Compound, Symmetry, System, Functional, Remark, Result, experiment
L10 NiPt, P4/mmm, +1.5% shear strain between [001] and [100], r2SCAN+rVV10, -, net magnetization 0.63 Bohr magnetons per atom, "unstrained Ni0.5Pt0.5 (alloy, Fm-3m): saturation moment per atom = 0.22 μB (average moment per atom)"
orthorhombic CsPbBr3, Pnma, -, HSE06, -, computed smallest direct gap 3.868 eV; median energy of optical excitations 6.947 eV, -
MoMn2Al5, I4/mmm, "-4.5% uniaxial strain along [100], other dimensions held", HSEsol, -, net magnetization 0.82 Bohr magnetons per atom, -
HfOSe, P4/nmm, -, r2SCAN, -, average volume per atom 14.7 Å3/atom, -
VBAsO, P4/nmm, -, r2SCAN, -, net magnetization 0.67 Bohr magnetons per atom, -
HfNi4Cd, F-43m, -, HSE06, -, computed bandgap energy 0.00 eV, -
Sc3Rh2Pt, P4/mmm, -, LDA, "doubtful: the k-mesh, or the interpolation on it, may be too coarse", average volume per atom 16.2 Å3/atom, -
Y3AlO6, R3, -, AM05, -, computed smallest direct gap 4.749 eV, -
Na2AgAsS4, I-4, -, r2SCAN, -, E_form -0.66 eV/atom, -
Pd5ZnBi, P4/mmm, +1% biaxial strain in the (001) plane, LDA, doubtful, N(E) within ~0.2 eV of E_F 0.580 states/eV per atom, -
hafnium triselenide, Cmcm, +1% biaxial strain in the (010) plane, HSE03, -, computed bandgap energy 0.81 eV, "unstrained HfSe3 (ZrSe3 type, P21/m): optical gap = 1.02 eV (diffuse reflectance spectroscopy)"
rubidium germanium chloride, R-3, -, PET-OMat-S (machine-learned potential), -, Hill shear modulus 1.28 GPa; isotropic Young's modulus in the Voigt–Reuss–Hill (VRH) scheme 3.48 GPa; second-order elastic constant C11 5.21 GPa; second-order elastic constant C12 3.57 GPa; second-order elastic constant C13 3.32 GPa; second-order elastic constant C33 6.09 GPa, -
CuGeSbSe, R3m, on the lattice of CuGeAsSe, HSE06, -, N(E) within ~0.2 eV of E_F 0.019 states/eV per atom, -
Ta6MoW4Ni, Imm2, -, HSE06, -, average volume per atom 16.4 Å3/atom, -
Sr6AsP2At3, C2/m, "+2% uniaxial strain along [100], other dimensions held", vdW-DF2, -, computed smallest direct gap 1.488 eV, -
C10H6Te2, P-1, -, HSE06+D3, -, average volume per atom 13.2 Å3/atom, "volume = 13.11 Å³/atom (298 K, diffraction)"